Calculated properties

ordered KCuCl1.5Br1.5 in No. 8
functional: PET-OMat-S (machine-learned potential)
remark: without LO-TO splitting
ω_max(Γ): 286 cm-1

CaF2-type cobalt disilicide, under an applied pressure of 3 GPa
functional: GGA-PBE
remark: without LO-TO splitting
ω_max(Γ): 345 cm-1

ordered Ba0.5Sr0.5HfO3 in No. 44, under an applied pressure of 5 GPa
functional: r²SCAN
remark: without LO-TO splitting
ω_max(Γ): 846 cm-1

tungsten digermanide in No. 139, under an applied pressure of 1.5 GPa
functional: GGA-PBEsol
remark: without LO-TO splitting
ω_max(Γ): 272 cm-1

ordered ZnS0.5Se0.5 in No. 156, ε_[11-20] = +1%, uniaxial
functional: SevenNet-0 (machine-learned potential)
remark: without LO-TO splitting
ω_max(Γ): 260 cm-1

ZrSiS in P4/nmm, +1.6% uniaxial strain along [100]
functional: GGA-PBE
remark: doubtful: differences from other cells or methods may come from unequal k-meshes, smearings or other settings; without LO-TO splitting
ω_max(Γ): 332 cm-1
experiment: unstrained ZrSiS (tetragonal PbFCl-type, P4/nmm): highest zone-centre phonon = 347 cm⁻¹ (single crystal, 300 K, Raman spectroscopy)

beta-platinum(IV) oxide
functional: PET-OMat-S (machine-learned potential)
remark: without LO-TO splitting
ω_max(Γ): 660 cm-1
experiment: PtO2 (α, P-3m1): highest zone-centre phonon = 560 cm⁻¹ (Eg, highest of Raman-active modes only, Raman scattering)

YScAl2N4 in P2/m
functional: SevenNet-l3i5 (machine-learned potential)
remark: without LO-TO splitting
ω_max(Γ): 716 cm-1

ZrSi5N8 in No. 6
functional: MACE-MPA-0 (machine-learned potential)
remark: without LO-TO splitting
ω_max(Γ): 938 cm-1

GaN in P63/mmc
functional: LDA
remark: without LO-TO splitting
ω_max(Γ): 760 cm-1
experiment: GaN (F-43m): highest zone-centre phonon = 552 cm⁻¹

MoTa5C6 in No. 12
functional: SevenNet-0 (machine-learned potential)
remark: without LO-TO splitting
ω_max(Γ): 600 cm-1

HfPtS4 in P2/m, +1% biaxial strain in the (100) plane
functional: PET-OMAD-S+D3(BJ) (machine-learned potential)
remark: without LO-TO splitting
ω_max(Γ): 349 cm-1

ilmenite-type LN in No. 148, (0001) plane strained biaxially by +1.2%
functional: GGA-PBEsol
remark: without LO-TO splitting
ω_max(Γ): 763 cm-1
experiment: unstrained LiNbO3 (R-3): highest zone-centre phonon = 738 cm⁻¹ (powder, Raman scattering)

Na2Li2SeTe in P4mm
functional: PET-OMat-S (machine-learned potential)
remark: without LO-TO splitting
ω_max(Γ): 366 cm-1

Ge5Si7 in Cm
functional: Tersoff (force field)
remark: without LO-TO splitting
ω_max(Γ): 512 cm-1

NbAs in I41md, +2.4% biaxial strain in the (001) plane
functional: r²SCAN
remark: without LO-TO splitting
ω_max(Γ): 253 cm-1
experiment: NbAs (I41md): highest zone-centre phonon = 268 cm⁻¹ (at room temperature, by Raman spectroscopy, on a single crystal)

InAl2P3 in P3m1, -3.6% biaxial strain in the (0001) plane
functional: r²SCAN
remark: without LO-TO splitting
ω_max(Γ): 463 cm-1

ordered SbTa0.5Nb0.5S4, isolated sheet, in-plane εxx = εyy = -0.5%
functional: PET-OMAD-S (machine-learned potential)
remark: without LO-TO splitting
ω_max(Γ): 341 cm-1

Ca4RbAsO3 in No. 187, ε_[0001] = +0.8%, uniaxial
functional: GGA-PBE
remark: without LO-TO splitting
ω_max(Γ): 482 cm-1

zinc-blende indium(III) phosphide in No. 216, -3% strain along [110], no Poisson relaxation
functional: GFN1-xTB (tight binding)
remark: without LO-TO splitting
ω_max(Γ): 352 cm-1
experiment: unstrained InP (zinc blende (B3), F-43m): highest zone-centre phonon = 306.9 cm⁻¹ (confocal micro-Raman)

NbRuNiSi2 in I-4m2
functional: PET-OMat-S (machine-learned potential)
remark: without LO-TO splitting
ω_max(Γ): 516 cm-1

Hg5Se4Te in I-4m2
functional: PET-OMat-S+D3(BJ) (machine-learned potential)
remark: without LO-TO splitting
ω_max(Γ): 161 cm-1

BiSb in R3m
functional: PET-OMat-S (machine-learned potential)
remark: without LO-TO splitting
ω_max(Γ): 144 cm-1

Cd4HgTe5 in R3m
functional: Stillinger-Weber (force field)
remark: without LO-TO splitting
ω_max(Γ): 203 cm-1